Computed values

ordered Ga0.75Al0.25P0.75Sb0.25 (R3m, #160), P_Ga⁰ (next to 4 P), 32-atom cell, μi = μi(pure element) by LDA (remark: doubtful: it includes the strain energy of another functional's geometry) → energy of formation 2.19 eV
KH4F5 (I41/a, #88), Na_K, 1-in-4 replacement by revPBE0 → calculated largest eigenvalue gap in the neighborhood of the Fermi level 10.58 eV, calculated E_LUMO − E_HOMO 10.58 eV
Mo2Sb3 (C2/m, #12), Sn_Sb (site 3 of 3), 1-in-18 replacement by PET-OMat-S (machine-learned potential) → substitutional energy 0.23 eV
TiVN (P4/nmm, #129), (100)-oriented surface, 6.0-Å-thick slab by BEEF-vdW → N(E) within ~0.2 eV of EF 0.858 states/eV per atom
Zr2BiAs (P63/mmc, #194), In_Bi, 1-in-8 replacement by r2SCAN → substitutional energy 1.17 eV
In3AlN2AsP (P1, #1) by r2SCAN → formation energy -0.21 eV atom⁻¹
InGa2Sb3 (Cmc21, #36), (010)-oriented surface, 11.4-Å-thick slab by PBEsol → conduction band minimum below the vacuum level 4.22 eV
Ru5AuGa6 (Immm), neutral Ga vacancy (next to 1 Au, 6 Ga and 7 Ru), 24-atom cell by HSE06 → N(E) within ~0.4 eV of EF 0.440 states/eV per atom
Co2Ni2Cu, (10-10) film, thickness t ≈ 8 Å (ordered-cell indices), Ir substitution at the outermost Ni sites by PBEsol → work function 4.87 eV
γ-YPS, S_O (site 3 of 4), doped with 3.57% sulfur by r²SCANh (remark: doubtful: the cell isn't fully relaxed) → calculated largest eigenvalue gap in the neighborhood of the Fermi level 5.968 eV, calculated E_LUMO − E_HOMO 5.968 eV
ordered Sn0.1Ge0.8Si0.1 (R3m, #160), In_Ge (site 4 of 8), 1-in-24 replacement by r2SCAN → unit cell dimension a 4.072 angstrom, lattice constant c 50.20 angstrom, doped-site bond distance d_avg, averaged over the 4 nearest neighbours 2.587 angstrom, change in cell volume per atom 1.385 %
IrAl2 (P-62m, #189), (10-10)-oriented surface, 18.4-Å-thick slab by HISS (remark: doubtful: it includes the strain energy of another functional's geometry) → γ_surf 2.17 J/m2
Ni2CuSn (Pmmm) by r²SCAN+rVV10 → mean atomic volume 12.8 Å³ per atom [experiment: Ni2CuSn (Fm-3m): volume 13.05 Å³/atom (diffraction)]
ordered HgS0.75Se0.25 (Pmn21, #31) by PET-OMat-S (machine-learned potential) → bulk modulus B 47 GPa
MgZn5Se4Te2 (P31m, #157), As_Se (site 1 of 2), 1-in-12 replacement by rev-vdW-DF2 (remark: doubtful: it includes the strain energy of another functional's geometry) → substitutional energy 2.01 eV
Hf2ZrNi (P4/mmm, #123), Pd_Ni, 1-in-8 replacement by HSE06 → substitutional energy -0.76 eV
Pt2AuCu (P63/mmc), (11-20) surface, 5.5 Å film by PBEsol → N(E) within ~0.2 eV of EF 0.960 states/eV per atom
Pt2NiCu9 (P-3m1, #164), (0001)-oriented surface, 12.5-Å-thick slab by SevenNet-0 (machine-learned potential) → γ_surf 1.30 J/m2
ordered Ga0.5Al1.5BP3 (C2, #5), Al_P⁰ (next to 2 Al and 2 B), 36-atom cell, μi = μi(pure element) by HSE06 (remark: doubtful: it includes the strain energy of another functional's geometry) → energy of formation 2.51 eV
Cd2HgTe3 (Imm2, #44), (010)-oriented surface, 13.8-Å-thick slab by HSE12 → VBM depth below vacuum 5.66 eV
SrAl2H2 (P-3m1, #164), (11-20)-oriented surface, 13.5-Å-thick slab by PBEsol → N(E) within ~0.2 eV of EF 0.291 states/eV per atom
EuFe2Si2 (I4/mmm, #139) by PBEsol+U+SOC → total magnetic moment per atom 1.43 Bohr magnetons per atom
ordered Mg1.5Zn0.5SnO4 (Imm2, #44), V_Mg⁰ (6-fold site), 28-atom simulation cell by r²SCAN+D3(BJ)-ATM → total magnetic moment per cell 2 μ_B, largest atomic spin magnetic moment 0.471 μ_B
lanthanum sulfofluoride (P-6m2, #187), (11-20)-oriented surface, 16.4-Å-thick slab by HSE06 → average nearest-neighbor distance 2.554 angstrom, separation of the film's two opposite outermost atomic planes 14.71 angstrom, minimum nearest-neighbour distance 2.281 angstrom
YPt2Ge (P63/mmc, #194) by PET-OMat-S (machine-learned potential) → bulk modulus B 136 GPa
CuAl8, (100) film, about 8 Å thick ({110} on the underlying cubic axes), with Ti for the outermost Al by HSE06 → work function 3.53 eV
Nb5Pd2 (I4/mmm, #139), (100)-oriented surface, 8.2-Å-thick slab by HSE06 → N(E) within ~0.2 eV of EF 0.768 states/eV per atom
Y2RuIn3 (P63/mmc) by PET-MAD-S 1.6 (machine-learned potential) → lowest optical phonon frequency at Γ (imaginary shown as negative) 33.33 cm⁻¹
Mo4Cr3 (I4/mmm, #139), (100)-oriented surface, 6.0-Å-thick slab by HISS → calculated band-gap energy 0.00 eV
RbCo2Se2 (I4/mmm) by PBEsol+DMFT → highest long-lived on-site d-electron moment in the paramagnetic (PM) phase 0.646 μ_B, largest equal-time local magnetic moment of any d shell 1.581 μ_B, quasiparticle mass renormalisation 1.878
HfZr3NbN5 (R3m) by HSE06 → N(E) within ~0.4 eV of EF 0.280 states/eV per atom
Rb4IrO4 (I4/m), (100) surface, 8.2 Å film by r²SCAN+D3(BJ)-ATM (remark: not the ground state) → VBM depth below vacuum 1.40 eV